Computed values

Task: estimate the r²SCAN+U result for Ni2CaCl6 in Fddd.
Answer: maximum local magnetic moment 1.69 Bohr magnetons, saturation magnetization 0.23 T and energetic preference for ferromagnetism over the lowest-lying alternative ordering 2 meV per magnetic atom

Q: What does r2SCAN give for AuPbCs2F6 in Fm-3m?
A: The net magnetic moment μ is 0.00 μB per atom.

Measurements on CuBr (F-43m) find a band gap of 3.07 eV (1.6 K).
Task: estimate the r2SCAN result for gamma-copper(I) bromide in F-43m.
Answer: calculated band-gap energy 0.88 eV

Task: estimate the r²SCAN+U result for VAlO3 in R3c.
Answer: net magnetic moment μ 0.40 μB per atom